Simulation summary

CuTi (space group R-3m, no. 166); LDA+SOC; N(E) within ~0.2 eV of EF: 1.223 states/eV per atom
Zr4CAs4 (space group I4/mmm, no. 139); PET-OMAD-S (machine-learned potential); cell volume per atom: 25.7 A^3/atom
α′-InAg3; DFT-PBEsol; formation energy: -0.06 eV per atom
Cr2SeTe (space group Amm2), -2.25% biaxial strain in the (100) plane, other dimensions held; DFT (LDA); N(E) within ~0.4 eV of EF: 0.685 states/eV per atom; max. atomic spin moment ms: 3.518 Bohr magnetons
InCdScO4 (space group Imma, no. 74), [100] axis strained uniaxially by +1.5%; DFT-r2SCAN; directionally averaged hole effective mass (harmonic mean): 2.363 m₀
zinc-blende ZnS, under uniaxial strain of +2.4% in the [111] direction, other dimensions fixed; DFT-HSE06; computed band-gap energy: 2.99 eV [measured: unstrained ZnS (sphalerite, F-43m): band gap = 3.6 eV (at Γ)]
PtCo3Mn2 (space group Cmmm, no. 65); DFT-PBEsol; N(E) within ~0.2 eV of EF: 1.425 states/eV per atom; spin polarization around the Fermi energy: -0.51 %; max. atomic spin moment ms: 2.826 Bohr magnetons
ordered Ga0.125Al0.875P (space group Pm, no. 6), [010] axis strained uniaxially by +2%; DFT-r2SCAN; cell volume per atom: 20.7 A^3/atom
AuAg (space group R-3m), started as CuPt type; DFT-PBE; density ρ: 14.20 g/cm3; avg. NN distance rNN: 2.921 Å; a: 2.921 Å; cell length c: 14.46 Å; shortest Au–X distance (X any atom): 2.921 Å
ordered Al1.5Ga0.5O3 (space group R-3, no. 148), ordering with R-3 symmetry, 50% of pairs unlike; DFT-PBEsol; cell volume per atom: 8.9 A^3/atom
Al3As2Sb (space group Cm, no. 8); PET-OMAD-S (machine-learned potential); bulk modulus B0: 60 GPa
GeS, atomically thin sheet; HSE06@PBE; computed band-gap energy: 2.36 eV
NiZrSi2 (space group Pmc21, no. 26), (100) biaxial strain, ε = +1%; MACE-MPA-0 (machine-learned potential); cell volume per atom: 15.1 A^3/atom
CuMnP (space group P4/nmm); DFT-PBEsol; N(E) within ~0.2 eV of EF: 0.310 states/eV per atom; max. atomic spin moment ms: 2.689 Bohr magnetons
TaTi2HfSi4 (space group Pmmm, no. 47), 8 GPa; LAK; computed band-gap energy: 0.00 eV
SiO2 (space group C2/c, no. 15); DFT-PBE; cell volume per atom: 15.6 A^3/atom [measured: volume = 17.22 Å³/atom (diffraction)]
Hf2CN (space group P4/mmm, no. 123), (100) biaxial strain, ε = +3%; WC; N(E) within ~0.2 eV of EF: 0.241 states/eV per atom; Fermi velocity averaged over the Fermi surface: 8.504 10⁵ m/s
YInN2 (space group P-3m1); DFT-PBEsol; computed band-gap energy: 0.74 eV
Hf4CN2 (space group I-4m2, no. 119); DFT-PBE; formation energy: -1.24 eV per atom
ordered K0.5Na1.5Ga3 (space group I4mm, no. 107); DFT (LDA) (remark: doubtful: the k-mesh, or the interpolation on it, may be too coarse); N(E) within ~0.2 eV of EF: 0.075 states/eV per atom
double perovskite BiNaCs2I6, (111) biaxial strain, ε = -0.75%; PET-MAD-S 1.6 (machine-learned potential); E_strain: 0.323 meV/atom; average in-plane stress (tensile positive): -0.160 GPa
PbCl2-type SrF2; DFT-PBE; lowest q = 0 optical phonon frequency ν_opt (minus sign if imaginary): 51.37 1/cm; average ε∞: 2.373; directionally averaged long-wavelength refractive index: 1.540 [measured: refractive index = 1.482 (PbCl2 type, at 589 nm); SrF2 (fluorite, Fm-3m): electronic permittivity = 2.07 (80 K)]
Sn2HfSiO8 (space group C2/m, no. 12); SevenNet-0+D3(BJ) (machine-learned potential); cell volume per atom: 11.2 A^3/atom
CdCaAsI (space group P-6m2, no. 187); DFT-PBEsol; cell volume per atom: 33.5 A^3/atom
Al2Ta5C3 (space group R-3m, no. 166), (0001) biaxial strain, ε = +2%; DFT-PBE; cell volume per atom: 14.2 A^3/atom
PtFe (space group Pm-3m, no. 221), using the FeCo cell parameters; DFT-PBE; N(E) within ~0.2 eV of EF: 1.318 states/eV per atom; Fermi velocity averaged over the Fermi surface: 3.666 10⁵ m/s; spin polarization around the Fermi energy: -43.57 %; max. atomic spin moment ms: 2.464 Bohr magnetons [measured: unstrained PtFe (CuAuI type, P4/mmm): ordered moment = 2.8 μB (for Fe, 300 K, atomically ordered)]
BiCsO2 (space group C2/c, no. 15), using the RbBiO2 cell parameters; PBEsol0; computed smallest valence-to-conduction band gap at the same k-point: 3.888 eV
SrCaTi2O6 (space group I-42m), -1.5% biaxial strain in the (001) plane; rigid-ion Morse (force field); E_strain: 4.300 meV/atom; average in-plane stress (tensile positive): -3.981 GPa
InN (space group F-43m); DFT-HSE06; computed smallest valence-to-conduction band gap at the same k-point: 0.225 eV [measured: band gap = 0.61 eV (zincblende, direct)]
Te (space group C2/m, no. 12); DFT (LDA); N(E) within ~0.4 eV of EF: 0.524 states/eV per atom; Hill-averaged shear modulus GH: 10.15 GPa; E_VRH: 28.76 GPa; Poisson's ratio (Hill): 0.417; polycrystalline longitudinal elastic wave velocity vl: 3.243 km/s; polycrystalline shear wave velocity: 1.226 km/s [measured: Te (A8, P3121): shear modulus = 15.7 GPa, Young's modulus = 41.2 GPa; Te (P3121): longitudinal speed of sound = 2610 m/s; Te (P3221): transverse speed of sound = 1.41 km/s (polycrystal, 98% dense, ultrasonic pulse-echo); Te (hexagonal, P3121): Poisson's ratio = 0.33]
PdTiSi2 (space group Pmc21, no. 26); DFT-PBEsol; distance from Pd to its farthest first-shell neighbor: 2.768 Å
SnCa2PBr3 (space group P4/mmm, no. 123); DFT (LDA); N(E) within ~0.2 eV of EF: 0.118 states/eV per atom